Simulation summary

We ran HSE06 on defect chalcopyrite ZnIn2Se4 and found that its calculated bandgap is 1.96 eV. Experiment gives ZnIn2Se4 (I-4) a band gap of 1.82 eV. We ran r2SCAN on Li2GeO3 [Cmc21] and found that its density is 3.53 g cm⁻³, its formation energy with respect to competing phases is 5 meV/atom and its cohesive energy is 4.72 eV atom⁻¹. Experimentally, it has a density of 3.53 g/cm³ (294 K).